DFT results

CeS in Fm-3m; DFT (LDA); volume 21.6 Å³ per atom [experimental value: volume = 24.11 Å³/atom (diffraction)]
CuAu-ordered In0.5Ga0.5Sb in P-4m2, #115; MACE-MPA-0 (machine-learned potential); volume 32.9 Å³ per atom
ordered In0.6Al0.4Sb in Imm2, #44; MACE-MPA-0 (machine-learned potential); volume 33.4 Å³ per atom
Ga2Al5As5Sb2 in R3m, #160; DFT-PBEsol; volume 24.4 Å³ per atom
Zn3TlPAs2 in P-6m2, #187; PET-OMAD-S (machine-learned potential); volume 21.1 Å³ per atom
KLaSn2O6 in P4/mmm; DFT (r2SCAN); volume 13.4 Å³ per atom
rhombohedral CuScO2; DFT-PBEsol; volume 12.5 Å³ per atom [experimental value: volume = 12.75 Å³/atom (diffraction)]
ordered Zr0.25Ti0.75O2 in P2/m, #10, -1.5% (100) biaxial strain; GFN1-xTB (tight binding); volume 9.7 Å³ per atom
WTiMo2Te8 in Pmm2, #25; rev-vdW-DF2; volume 25.5 Å³ per atom
ordered Ge0.5Sn0.5O2 in P21, #4; SevenNet-0 (machine-learned potential); volume 19.4 Å³ per atom
SnSiO4 in P21/c; rigid-ion Morse (force field); volume 10.1 Å³ per atom
In4ISe2S in Cm, #8; MACE-MPA-0 (machine-learned potential); volume 32.0 Å³ per atom
InGaNAs in R3m, #160; PET-MAD-S 1.6 (machine-learned potential); volume 19.0 Å³ per atom
Sb2Ga3N3As2 in R3m, #160; DFT (LDA); volume 16.3 Å³ per atom
Hf3TiO8 in Immm, +0.75% biaxial strain in the (001) plane; DFT-PBEsol; volume 12.0 Å³ per atom
EuCrC3 in Pmma, #51; PBE+U; volume 15.1 Å³ per atom
Sn2CGe in P-4m2, #115, external pressure of 4 GPa; PBE+D3(BJ)+SOC; volume 21.0 Å³ per atom
InN in F-43m, #216, -3% (001) biaxial strain; PET-OMat-S (machine-learned potential); volume 15.7 Å³ per atom [experimental value: unstrained InN (P63mc): volume = 15.39 Å³/atom (diffraction)]
ordered In0.25Ga0.75P0.25As0.75 in Pmm2, #25, under uniaxial strain of -1.5% in the [010] direction; DFT-PBE; volume 24.2 Å³ per atom
h-BN-type MgO, external pressure of 4 GPa; DFT (LDA); volume 10.4 Å³ per atom [experimental value: MgO (Fm-3m) at ambient pressure: volume = 9.35 Å³/atom (300 K, diffraction)]
Th2MnN3 in C2/m, #12; DFT-PBEsol; volume 13.9 Å³ per atom
TiSi3C4 in P3m1, +0.8% biaxial strain in the (0001) plane; DFT-PBEsol; volume 11.1 Å³ per atom
Li2BiSbS4 in Pmma, #51, external pressure of 1.5 GPa; DFT (LDA); volume 19.8 Å³ per atom
ordered Cd0.125Zn0.875S0.75Te0.25 in P3m1, #156; Stillinger-Weber (force field); volume 22.7 Å³ per atom